Computed values

monoclinic Li5SbO5 in No. 12, -3% uniaxial strain along [001] / PET-OMat-S (machine-learned potential) / V/N 9.8 Å^3/atom [measured: unstrained Li5SbO5 (C2/m): volume = 9.64 Å³/atom (diffraction)]
cubic KRe2S6 in No. 227 / MACE-MPA-0 (machine-learned potential) / V/N 24.4 Å^3/atom
zinc-blende ZnS in No. 216 / Stillinger-Weber (force field) / V/N 19.7 Å^3/atom [measured: volume = 19.78 Å³/atom (diffraction)]
AlGaCO in R3m, at 20 GPa / RPBE / V/N 11.0 Å^3/atom
cubic strontium titanium trioxide in No. 221, +1.5% biaxial strain in the (001) plane / PBEsol / V/N 12.0 Å^3/atom [measured: unstrained SrTiO3 (Pm-3m): volume = 11.91 Å³/atom (diffraction)]
AlInGa2P3As in Ima2 / PBEsol / V/N 22.0 Å^3/atom
orthorhombic SrCaNi5Zn5 in No. 35, -1.5% uniaxial strain along [100] / LDA / V/N 14.5 Å^3/atom
rock-salt argentous fluoride, -1% biaxial strain in the (110) plane / PBEsol / V/N 14.5 Å^3/atom [measured: unstrained AgF (Fm-3m): volume = 14.89 Å³/atom (diffraction)]